| Crystal | Space group | System | experimental value | Functional | Result |
|---|---|---|---|---|---|
| MgCd3S2Se2 | R3m | +2% biaxial strain in the (0001) plane | - | LDA | average volume per atom 20.7 Å^3/atom |
| TiNbMoGe | P4mm, no. 99 | - | - | PBEsol | average volume per atom 15.7 Å^3/atom |
| Na₂CdPbS₂Se₂ | Fmm2, no. 42 | - | - | PBEsol | minimum optical phonon frequency ω_min at the Γ point (imaginary modes negative) 35.56 cm⁻¹ |
| AgAlS₂ | Pna2₁, no. 33 | pressurized to 4 GPa | AgAlS2 (I-42d) at ambient pressure: band gap 3.13 eV (single crystal, room-temperature gap) | DD-RSH-CAM | computed band gap 4.16 eV |